Task: estimate the r²SCAN result for Cl on the Se site in RbCrSe₂ (P3̄m1, No. 164) (1 in 18).
Answer: calculated widest band gap in the vicinity of the Fermi level 0.804 eV and calculated highest occupied to lowest unoccupied eigenvalue gap 0.161 eV

Q: What does DD-r²SCANH give for a neutral Sr vacancy defect in Sr₂Nb₂O₇ (C2/m, No. 12) (33-atom cell) (remark: doubtful)?
A: The calculated widest band gap in the vicinity of the Fermi level is 4.577 eV.
When undoped Sr2Nb2O7 (phase not stated) is measured, the band gap is 3.9 eV (indirect, with tail to 3.4 eV, photoelectrolysis quantum efficiency).

Q: What does r²SCAN give for a neutral As vacancy defect (site 4 of 4) in Ga₄Al₃As₇ (C2, No. 5) (56-atom cell)?
A: The calculated widest band gap in the vicinity of the Fermi level is 0.740 eV and the calculated highest occupied to lowest unoccupied eigenvalue gap is 0.000 eV.

Task: estimate the TASK result for SnSi2N4 (Cc).
Answer: calculated widest band gap in the vicinity of the Fermi level 3.516 eV and calculated highest occupied to lowest unoccupied eigenvalue gap 3.516 eV

Q: What does HSE give for P on the Cu site in 2H-CuAlO₂ (P6₃/mmc, No. 194) (1 in 8) (remark: doubtful)?
A: The calculated widest band gap in the vicinity of the Fermi level is 1.341 eV, the net spin magnetisation per cell is 0.500 μ_B and the maximum local spin moment is 0.109 μ_B.

Q: What does r²SCAN+rVV10 give for a neutral H interstitial in GeSi2 (I41/amd) (30-atom cell)?
A: The calculated widest band gap in the vicinity of the Fermi level is 0.520 eV and the calculated highest occupied to lowest unoccupied eigenvalue gap is 0.000 eV.

Task: estimate the HSE result for Pb on the Tl site (3-fold site) in Tl₃NbO₄ (Imm2, No. 44) (1 in 12).
Answer: calculated widest band gap in the vicinity of the Fermi level 3.193 eV and calculated highest occupied to lowest unoccupied eigenvalue gap 0.000 eV

Q: What does HSE give for InGa₃Al₄P₈ (P1, No. 1)?
A: The calculated widest band gap in the vicinity of the Fermi level is 2.158 eV and the calculated highest occupied to lowest unoccupied eigenvalue gap is 2.158 eV.

Task: estimate the r²SCANh result for a neutral S vacancy (site 2 of 6) in HgZnS2 (Pm) (24-atom cell).
Answer: calculated widest band gap in the vicinity of the Fermi level 1.269 eV and calculated highest occupied to lowest unoccupied eigenvalue gap 1.269 eV

Task: estimate the HSE result for Cu on the Zn site (site 2 of 3) in Mg₂Zn₅Te₇ (Imm2, No. 44) (1 in 10).
Answer: calculated widest band gap in the vicinity of the Fermi level 2.046 eV and calculated highest occupied to lowest unoccupied eigenvalue gap 0.000 eV

Task: estimate the r²SCAN result for tausonite (SrTiO₃).
Answer: calculated widest band gap in the vicinity of the Fermi level 2.261 eV and calculated highest occupied to lowest unoccupied eigenvalue gap 2.261 eV
Measurements on SrTiO3 (Pm-3m) find a band gap of 3.2 eV (powder, photoelectrochemical photocurrent spectrum).

Task: estimate the LC-ωPBE result for a neutral Pb vacancy defect in K₂PbHfSe₄ (P2/m, No. 10) (32-atom cell) (remark: doubtful).
Answer: calculated widest band gap in the vicinity of the Fermi level 4.358 eV and calculated highest occupied to lowest unoccupied eigenvalue gap 4.358 eV